Computed values

1. Pb3Mg2S3Se2 in R-3m: PET-MAD-S 1.6 (machine-learned potential) volume 24.1 Å³/atom
2. RuNiLaBaO6 in I-4: hybrid DFT (HSE06) volume 12.5 Å³/atom
3. SnPt2LaP in P4/nmm: PET-OMat-S (machine-learned potential) volume 20.7 Å³/atom
4. ZnHg3CdSe5 in Imm2: DFT-PBEsol volume 27.3 Å³/atom
5. Ag2Zn2AlGaTe6 in P1: PET-OMat-S (machine-learned potential) volume 31.0 Å³/atom
6. LaSiO3F in P-62m: SevenNet-l3i5 (machine-learned potential) volume 14.1 Å³/atom; vs expt.: LaSiO3F (P-62c): volume = 13.15 Å³/atom (diffraction)
7. Cs2SeCl6 in Fm-3m: DFT-PBEsol volume 30.0 Å³/atom; vs expt.: volume = 30.00 Å³/atom (diffraction)
8. HfZrTaTiO8 in P2: DFT (r2SCAN) volume 13.4 Å³/atom
9. Pd6Cu2Co in Immm: MACE-MPA-0 (machine-learned potential) volume 14.4 Å³/atom
10. RuFeSr2O6 in Fm-3m: hybrid DFT (HSE06) volume 12.0 Å³/atom
11. Au4In2Sb in R-3m: DFT-PBEsol volume 21.3 Å³/atom
12. GaInS2 in I4/mcm: DFT-PBEsol volume 22.2 Å³/atom